ZrCr4N5 [I4/mmm] by r²SCAN -> calculated electronic band gap 0.00 eV
cubic boron phosphide by GGA-PBEsol -> calculated minimum vertical band gap 3.414 eV; vs observed: BP (F-43m): smallest direct gap = 4.25 eV (film, photo- and electroreflectance)
CuNi2TeO6 [R3] by MACE-MPA-0 (machine-learned potential) -> G_VRH 34.45 GPa, Young's modulus E in the Hill approximation 96.71 GPa, C11 256.6 GPa, C12 144.3 GPa, C13 110.0 GPa, C33 265.0 GPa
cubic niobium nitride by r²SCAN -> formation enthalpy -1.15 eV atom⁻¹; vs observed: NbN (phase not stated): formation enthalpy = -237.7 kJ/mol, or -1.232 eV/atom (298 K)